Compound	Symmetry	System	Method	Remark	Result	measured
GaAlPBi	P1, #1	-	PET-OMat-S (machine-learned potential)	-	arithmetic mean of the Voigt and Reuss shear moduli 27.23 GPa; isotropic Young's modulus in the Voigt–Reuss–Hill (VRH) scheme 69.20 GPa; highest phonon frequency at q = 0 for the cell used in the calculation 406.6 cm-1; total energy with respect to the Pmm2-ordered phase 9.838 meV/atom; isotropic Poisson ratio (VRH) 0.271; vL (polycrystal) 4.068 km/s	-
diamond-cubic germanium	-	-	GFN1-xTB (tight binding)	-	arithmetic mean of the Voigt and Reuss shear moduli 33.09 GPa; isotropic Young's modulus in the Voigt–Reuss–Hill (VRH) scheme 85.64 GPa; C11 104.1 GPa; C12 51.92 GPa; C44 38.78 GPa; isotropic Poisson ratio (VRH) 0.294	shear modulus = 54.5 GPa (isotropic aggregate from single-crystal elastic data), Young's modulus = 138 GPa, C11 = 129 GPa (diamond), C12 = 48.2 GPa (diamond, 298 K), C44 = 67.1 GPa (single crystal, 298 K), Poisson's ratio = 0.28
NiAg2O4	I4_1/a, #88	-	PET-OMAD-S (machine-learned potential)	-	arithmetic mean of the Voigt and Reuss shear moduli 34.93 GPa; isotropic Young's modulus in the Voigt–Reuss–Hill (VRH) scheme 95.73 GPa; C11 236.2 GPa; C12 87.81 GPa; C13 80.61 GPa; C33 159.1 GPa	-
ordered Sc0.8Al0.2N	I4/mmm, #139	-	PET-OMAD-S (machine-learned potential)	-	arithmetic mean of the Voigt and Reuss shear moduli 166.3 GPa; isotropic Young's modulus in the Voigt–Reuss–Hill (VRH) scheme 390.3 GPa; C11 426.1 GPa; C12 65.97 GPa; C13 102.4 GPa; C33 401.4 GPa	-
La2Si2O7 (lanthanum disilicate)	Fd-3m, #227	-	MACE-MPA-0+D3(BJ) (machine-learned potential)	-	arithmetic mean of the Voigt and Reuss shear moduli 104.1 GPa; isotropic Young's modulus in the Voigt–Reuss–Hill (VRH) scheme 267.6 GPa; C11 336.0 GPa; C12 143.2 GPa; C44 109.6 GPa	-
Mg3P2 (magnesium phosphide)	P-3m1, #164	-	PET-OMat-S (machine-learned potential)	-	arithmetic mean of the Voigt and Reuss shear moduli 26.45 GPa; isotropic Young's modulus in the Voigt–Reuss–Hill (VRH) scheme 69.42 GPa; C11 115.7 GPa; C12 51.95 GPa; C13 33.00 GPa; C33 95.14 GPa	-
Ti (titanium)	P6/mmm, #191	-	CHGNet 0.3.0 (machine-learned potential)	-	arithmetic mean of the Voigt and Reuss shear moduli 3.72 GPa; isotropic Young's modulus in the Voigt–Reuss–Hill (VRH) scheme 10.95 GPa; energy with respect to the hexagonal close-packed structure 31.42 meV/atom; isotropic Poisson ratio (VRH) 0.473; vL (polycrystal) 3.965 km/s; polycrystalline shear wave velocity 0.902 km/s	shear modulus = 60 GPa (polycrystal, resonant ultrasound), Young's modulus = 152 GPa (polycrystal, resonant ultrasound); Ti (P63/mmc): longitudinal speed of sound = 6100 m/s (typical value), transverse speed of sound = 3.1 km/s (isotropic); Ti (hcp, P63/mmc): Poisson's ratio = 0.34
MgSb2O6 (magnesium antimonate)	P-42_1m, #113	-	MACE-MPA-0 (machine-learned potential)	-	arithmetic mean of the Voigt and Reuss shear moduli 74.89 GPa; isotropic Young's modulus in the Voigt–Reuss–Hill (VRH) scheme 191.1 GPa; total energy with respect to the P42/mnm-ordered phase 128.3 meV/atom; isotropic Poisson ratio (VRH) 0.276; vL (polycrystal) 6.579 km/s; polycrystalline shear wave velocity 3.660 km/s	-
Pb6C5Ge	R3, #146	-	PET-MAD-S 1.6 (machine-learned potential)	-	arithmetic mean of the Voigt and Reuss shear moduli 40.81 GPa; isotropic Young's modulus in the Voigt–Reuss–Hill (VRH) scheme 102.6 GPa; C11 131.9 GPa; C12 46.18 GPa; C13 32.25 GPa; C33 149.3 GPa	-
LuPtBi	P4_2/mmc, #131	-	SevenNet-0 (machine-learned potential)	-	arithmetic mean of the Voigt and Reuss shear moduli 21.31 GPa; isotropic Young's modulus in the Voigt–Reuss–Hill (VRH) scheme 59.44 GPa; C11 109.2 GPa; C12 82.72 GPa; C13 80.81 GPa; C33 146.2 GPa	-
Hf2ZrWN4	Cmmm	-	PET-OMat-S (machine-learned potential)	-	arithmetic mean of the Voigt and Reuss shear moduli 103.0 GPa; isotropic Young's modulus in the Voigt–Reuss–Hill (VRH) scheme 275.4 GPa; isotropic Poisson ratio (VRH) 0.337; vL (polycrystal) 5.774 km/s; polycrystalline shear wave velocity 2.863 km/s; θD^el 425.5 K	-
PdTe2 (palladium ditelluride)	Pa-3, #205	-	DFT (PBEsol)	doubtful: differences from other cells or methods may come from unequal k-meshes, smearings or other settings	arithmetic mean of the Voigt and Reuss shear moduli 29.34 GPa; isotropic Young's modulus in the Voigt–Reuss–Hill (VRH) scheme 79.47 GPa; C11 131.2 GPa; C12 70.57 GPa; C44 28.70 GPa	-
Ti7Nb2	P-6m2	-	PET-OMat-S (machine-learned potential)	-	arithmetic mean of the Voigt and Reuss shear moduli 42.27 GPa; isotropic Young's modulus in the Voigt–Reuss–Hill (VRH) scheme 113.3 GPa; C11 203.5 GPa; C12 95.45 GPa; C13 57.57 GPa; C33 231.4 GPa	-
Ba4GaTaO8	C2/m, #12	-	MACE-MPA-0 (machine-learned potential)	-	arithmetic mean of the Voigt and Reuss shear moduli 48.87 GPa; isotropic Young's modulus in the Voigt–Reuss–Hill (VRH) scheme 125.5 GPa; isotropic Poisson ratio (VRH) 0.284; vL (polycrystal) 4.907 km/s; polycrystalline shear wave velocity 2.695 km/s; θD^el 352.3 K	-
ordered GaSb0.25As0.75	P-43m, #215	keeping the In4SbAs3 lattice	GFN1-xTB (tight binding)	-	arithmetic mean of the Voigt and Reuss shear moduli 20.57 GPa; isotropic Young's modulus in the Voigt–Reuss–Hill (VRH) scheme 48.30 GPa; C11 47.42 GPa; C12 13.36 GPa; C44 23.33 GPa; isotropic Poisson ratio (VRH) 0.174	-
In6AlN7	C2/m, #12	-	DFT (PBE)	-	arithmetic mean of the Voigt and Reuss shear moduli 97.14 GPa; isotropic Young's modulus in the Voigt–Reuss–Hill (VRH) scheme 243.4 GPa; isotropic Poisson ratio (VRH) 0.253; vL (polycrystal) 6.149 km/s; polycrystalline shear wave velocity 3.537 km/s; θD^el 504.8 K	-
NaIO2Br2	Cmcm, #63	-	SevenNet-0 (machine-learned potential)	doubtful: it relaxed to a cell whose proportions differ from the given one's by over 8%	arithmetic mean of the Voigt and Reuss shear moduli 5.10 GPa; isotropic Young's modulus in the Voigt–Reuss–Hill (VRH) scheme 13.45 GPa; isotropic Poisson ratio (VRH) 0.319; vL (polycrystal) 2.362 km/s; polycrystalline shear wave velocity 1.219 km/s; θD^el 134.5 K	-
diamond-structure silicon	-	at a pressure of 8 GPa	DFT (PBEsol)	-	arithmetic mean of the Voigt and Reuss shear moduli 62.13 GPa; isotropic Young's modulus in the Voigt–Reuss–Hill (VRH) scheme 160.1 GPa; C11 187.5 GPa; C12 95.15 GPa; C44 75.78 GPa	Si (Fd-3m) at ambient pressure: shear modulus = 65 GPa (single crystal, approximate), Young's modulus = 165 GPa (single crystal, whisker); Si (cubic, Fd-3m) at ambient pressure: C11 = 165.8 GPa (298 K), C12 = 63.9 GPa (single crystal, 298 K); Si (diamond, Fd-3m) at ambient pressure: C44 = 79.2 GPa (single crystal)
YInN2	P4/nmm, #129	keeping the ScInN2 lattice	PET-OMAD-S (machine-learned potential)	-	arithmetic mean of the Voigt and Reuss shear moduli 142.5 GPa; isotropic Young's modulus in the Voigt–Reuss–Hill (VRH) scheme 364.5 GPa; C11 453.9 GPa; C12 215.8 GPa; C13 163.4 GPa; C33 486.1 GPa	-
CdSe (cadmium selenide)	F-43m, #216	keeping the CdS lattice	Stillinger-Weber (force field)	-	arithmetic mean of the Voigt and Reuss shear moduli 34.78 GPa; isotropic Young's modulus in the Voigt–Reuss–Hill (VRH) scheme 89.85 GPa; C11 110.0 GPa; C12 52.91 GPa; C44 39.69 GPa	CdSe (F-43m): Young's modulus = 53 GPa (film, on GaSb (211)B substrate, nanoindentation); unstrained CdSe (P63mc): shear modulus = 15 GPa (polycrystal, 298 K)
InGaAlAs3	Fdd2, #43	-	GFN1-xTB (tight binding)	-	arithmetic mean of the Voigt and Reuss shear moduli 20.58 GPa; isotropic Young's modulus in the Voigt–Reuss–Hill (VRH) scheme 55.12 GPa; highest phonon frequency at q = 0 for the cell used in the calculation 370.5 cm-1; total energy with respect to the Cm-ordered phase 5.569 meV/atom	-
wurtzite aluminum arsenide	-	-	PET-OMAD-S (machine-learned potential)	-	arithmetic mean of the Voigt and Reuss shear moduli 35.32 GPa; isotropic Young's modulus in the Voigt–Reuss–Hill (VRH) scheme 90.76 GPa; C11 121.9 GPa; C12 52.91 GPa; C13 35.56 GPa; C33 141.3 GPa	AlAs (F-43m): shear modulus = 44 GPa, Young's modulus = 116 GPa
VSi5C5Sn	Cm	-	PET-OMat-S (machine-learned potential)	-	arithmetic mean of the Voigt and Reuss shear moduli 110.3 GPa; isotropic Young's modulus in the Voigt–Reuss–Hill (VRH) scheme 270.6 GPa; isotropic Poisson ratio (VRH) 0.226; vL (polycrystal) 8.589 km/s; polycrystalline shear wave velocity 5.110 km/s; θD^el 733.3 K	-
monoclinic hafnia	-	-	MACE-MPA-0+D3(BJ) (machine-learned potential)	-	arithmetic mean of the Voigt and Reuss shear moduli 89.64 GPa; isotropic Young's modulus in the Voigt–Reuss–Hill (VRH) scheme 233.2 GPa; E − E_fluorite -55.07 meV/atom; isotropic Poisson ratio (VRH) 0.301; vL (polycrystal) 5.588 km/s; polycrystalline shear wave velocity 2.983 km/s	shear modulus = 109.2 GPa (powder, sonic resonance at room temperature), Young's modulus = 240 GPa (monoclinic, 298 K); HfO2 (phase not stated): Poisson's ratio = 0.25 (bulk value)